Calculated properties

Task: estimate the HSE06@PBE result for a neutral Sn vacancy in SnSi2O6 (C2) (36-atom cell) (remark: doubtful).
Answer: calculated maximum gap around the Fermi energy 2.697 eV

Q: What does PBE+D3(BJ) give for a P_{S} center in WSSe (P-3m1) (1 in 8)?
A: The calculated maximum gap around the Fermi energy is 0.314 eV and the calculated HOMO-LUMO gap is 0.000 eV.
When WSSe (P3m1) is measured, the optical gap is 1.84 eV (film, 1 layer, photoluminescence band centre).

Q: What does DFT-r2SCAN give for a S_{Cl} center in B2 potassium chloride (1 in 16)?
A: The calculated maximum gap around the Fermi energy is 4.639 eV and the calculated HOMO-LUMO gap is 0.000 eV.
Experimentally, undoped KCl (phase not stated) has a band gap of 8.5 eV (approximate, exciton absorption not clearly separated, optical absorption).

Q: What does HSE06@PBE give for a neutral V_{O} center (4-fold site) in ordered Na₀.₅Li₀.₅NbO₃ (R3) (40-atom cell)?
A: The calculated maximum gap around the Fermi energy is 4.067 eV and the calculated HOMO-LUMO gap is 0.618 eV.

Task: estimate the TASK result for a neutral Al_{Ga} center (site 3 of 3) in ordered Ga₁.₅Al₀.₅O₃ (Cm) (30-atom cell).
Answer: calculated maximum gap around the Fermi energy 4.595 eV and calculated HOMO-LUMO gap 4.595 eV
Experimentally, Ga1.5Al0.5O3 (alloy, monoclinic beta, C2/m) has a band gap of 5.15 eV (film, XPS energy loss onset).

Q: What does DFT-r2SCAN give for a neutral V_{O} center (site 2 of 2) in layered Li₂MnO₃ (36-atom cell)?
A: The calculated maximum gap around the Fermi energy is 1.825 eV and the calculated HOMO-LUMO gap is 1.825 eV.
In experiments on undoped Li2MnO3 (C2/m), the optical gap is 2.03 eV (roughly, at an unstated temperature, from the optical absorption edge).

Q: What does vdW-DF-C09 give for a Ga_{Si} center in Si₂GeO₆ (C2) (1 in 8)?
A: The calculated maximum gap around the Fermi energy is 4.058 eV and the calculated HOMO-LUMO gap is 0.039 eV.

Q: What does PBE+D3 give for cubic strontium chloride?
A: The calculated maximum gap around the Fermi energy is 5.411 eV and the calculated HOMO-LUMO gap is 5.411 eV.
Experimentally, SrCl2 (Fm-3m) has a band gap of 7.5 eV (Cl K and L2).

Task: estimate the PBE0 result for a Hf_{Nb} center in potassium hexachloroniobate(V) (P2₁) (1 in 4).
Answer: calculated maximum gap around the Fermi energy 2.534 eV, calculated HOMO-LUMO gap 0.944 eV, net spin magnetisation per cell 1 μ_B and largest on-site spin moment 0.152 μ_B

Task: estimate the PW91 result for 3R-molybdenum disulphide (under +1.5% of biaxial strain in the (0001) plane).
Answer: calculated maximum gap around the Fermi energy 0.643 eV and calculated HOMO-LUMO gap 0.643 eV

Q: What does DFT-PBE give for Bi substituting for S (site 4 of 5) in 15R-ZnS (R3m) (1 in 20) (remark: doubtful: the moment doesn't fit the electron count, so bands are partly filled on this k-mesh)?
A: The calculated maximum gap around the Fermi energy is 0.438 eV and the calculated HOMO-LUMO gap is 0.000 eV.
Measurements on undoped ZnS (sphalerite, F-43m) find a band gap of 3.6 eV.

Q: What does AM05 give for TiSiC₂ (R3m)?
A: The calculated maximum gap around the Fermi energy is 1.240 eV and the calculated HOMO-LUMO gap is 1.240 eV.

Task: estimate the DFT-PBE result for Bi substituting for Hg in HgAl2S4 (I41/amd) (1 in 4) (remark: doubtful).
Answer: calculated maximum gap around the Fermi energy 0.568 eV

Task: estimate the HSE06@PBE result for a neutral Zr vacancy in ZrO2 (P42/nmc) (24-atom cell).
Answer: calculated maximum gap around the Fermi energy 3.424 eV, calculated HOMO-LUMO gap 1.607 eV, net spin magnetisation per cell 4 μ_B and largest on-site spin moment 0.411 μ_B
When undoped ZrO2 (tetragonal, P42/nmc) is measured, the band gap is 5.8 eV.

Q: What does DFT (LDA) give for a neutral Te_{Mo} center (next to 3 S and 3 Se) in ordered MoS₀.₅SeTe₀.₅ (P3m1) (24-atom cell)?
A: The calculated maximum gap around the Fermi energy is 0.355 eV and the calculated HOMO-LUMO gap is 0.000 eV.

Task: estimate the DFT-PBEsol result for an Ir_{Rh} center in MgRh₂O₄ (I4₁/amd) (1 in 8).
Answer: calculated maximum gap around the Fermi energy 0.772 eV and calculated HOMO-LUMO gap 0.772 eV

Q: What does PBE0 give for w-boron nitride (P6₃mc)?
A: The calculated maximum gap around the Fermi energy is 7.324 eV and the calculated HOMO-LUMO gap is 7.324 eV.
Measurements on BN (hexagonal, P63/mmc) find a band gap of 5.8 eV (direct).

Task: estimate the DFT-PBE result for a neutral Hf vacancy (4-fold site) in Hf3TiO8 (I-42m) (24-atom cell).
Answer: calculated maximum gap around the Fermi energy 3.632 eV and calculated HOMO-LUMO gap 0.000 eV

Task: estimate the DFT (LDA) result for Mg substituting for In in InAl2P2As (P3m1) (1 in 4).
Answer: calculated maximum gap around the Fermi energy 1.276 eV and calculated HOMO-LUMO gap 0.000 eV

Task: estimate the r2SCAN+D3(BJ) result for a neutral Geᵢ center in ordered Sn₀.₇₅Ge₀.₂₅SSe (P-3m1) (36-atom cell) (remark: doubtful).
Answer: calculated maximum gap around the Fermi energy 0.303 eV

Task: estimate the PBE+D3(BJ) result for a neutral S_{Se} center (site 1 of 2) in ordered SnS₁.₅Se₀.₅ (P3m1) (36-atom cell).
Answer: calculated maximum gap around the Fermi energy 0.639 eV and calculated HOMO-LUMO gap 0.639 eV

Task: estimate the DFT-PBE result for GaAlO₃ (Cm).
Answer: calculated maximum gap around the Fermi energy 3.288 eV and calculated HOMO-LUMO gap 3.288 eV
In the lab, GaAlO3 (alloy, R-3c) shows a band gap of 6.45 eV (film, XPS energy-loss onset).

Q: What does DFT-PBEsol give for a neutral As-on-Al antisite (site 2 of 3) in Ga2Al3AsSb4 (Cm) (30-atom cell)?
A: The calculated maximum gap around the Fermi energy is 0.594 eV and the calculated HOMO-LUMO gap is 0.594 eV.

Task: estimate the HSE06@PBE result for Te substituting for Br in PbFBr (P4/nmm) (1 in 8).
Answer: calculated maximum gap around the Fermi energy 1.714 eV, calculated HOMO-LUMO gap 0.797 eV, net spin magnetisation per cell 1 μ_B and largest on-site spin moment 0.303 μ_B

Task: estimate the r2SCAN+D3(BJ) result for a neutral B_{P} center in B₁₂AsP (R3m) (56-atom cell).
Answer: calculated maximum gap around the Fermi energy 2.470 eV and calculated HOMO-LUMO gap 0.000 eV

Task: estimate the r2SCAN+D3(BJ) result for a Cl_{Br} center (2-fold site) in Mo₂SBr₂ (Cmcm) (1 in 12).
Answer: calculated maximum gap around the Fermi energy 1.202 eV and calculated HOMO-LUMO gap 1.202 eV
In the lab, undoped Mo2SBr2 (Cmcm) shows a band gap of 1.64 eV (292 K, scanning tunnelling spectroscopy).

Task: estimate the PBE0 result for a N_{O} center (next to 1 Li and 1 W) in Li₂CuW₂O₈ (P-1) (12.5% N).
Answer: calculated maximum gap around the Fermi energy 2.264 eV and calculated HOMO-LUMO gap 2.064 eV

Q: What does r2SCAN0 give for H₂CuSO₅ (P-1) (remark: doubtful)?
A: The calculated maximum gap around the Fermi energy is 5.378 eV.

Task: estimate the DFT-HSE06 result for 3C-SiC (F-43m).
Answer: calculated maximum gap around the Fermi energy 2.253 eV and calculated HOMO-LUMO gap 2.253 eV
Experimentally, SiC (F-43m) has a band gap of 2.3 eV.

Q: What does DFT-HSE06 give for dolomite-type BaB₂TiO₆?
A: The calculated maximum gap around the Fermi energy is 4.237 eV and the calculated HOMO-LUMO gap is 4.237 eV.

Task: estimate the DFT-HSE06 result for Sn3SSeTe (P3m1).
Answer: calculated maximum gap around the Fermi energy 0.392 eV and calculated HOMO-LUMO gap 0.392 eV

Task: estimate the revPBE result for a neutral Liᵢ center in ordered Si₀.₅Ge₀.₅ (Pmma) (32-atom cell).
Answer: calculated maximum gap around the Fermi energy 0.290 eV and calculated HOMO-LUMO gap 0.000 eV
Measurements on Si0.5Ge0.5 (alloy, amorphous) find an optical gap of 1.45 eV (film, hydrogenated a-Si,Ge:H, about 50 at.% Ge, glow discharge, Tauc plot).